GFN1-xTB (tight binding) predicts that rock-salt AgCl (Fm-3m) (+0.8% biaxial strain in the (111) plane) (remark: without LO-TO splitting) has a highest optical phonon frequency at Γ of 128 cm⁻¹. In experiments on unstrained AgCl (Fm-3m), the highest zone-centre phonon is 105 cm⁻¹ (290 K, far-infrared reflection).